Calculated properties

Compound; Symmetry; System; Theory; Remark; Result; measured
AlB2-type B2Mg; P6/mmm; -; r²SCAN; -; formation enthalpy -0.18 eV/atom; formation enthalpy = -55.66 kJ/mol, or -0.1923 eV/atom (calorimetry)
AlVN2; P63/mmc; (10-11) surface; r²SCAN; may be polar; γ_surf 2.76 J/m2; -
OI-O2Ti; Pbca; -; r²SCAN; -; "density 4.78 g cm⁻³; decomposition energy ΔE_d (compound minus competing phases) 87 meV atom⁻¹; cohesive energy (E_coh) 6.69 eV/atom"; "density = 4.123 g/cm³ (brookite, from unit cell); O2Ti (phase not stated): cohesive energy = 1916 kJ/mol (atomization enthalpy from thermochemical formation enthalpies)"
Cu2ThZn9(110) surface; I4_1/amd; -; RPBE; -; "RPBE E_ad(OH) -1.74 eV; RPBE ΔE_ads(*Cl) -2.06 eV; difference in adsorption energy (Cl minus OH) calculated with the RPBE functional -0.33 eV"; -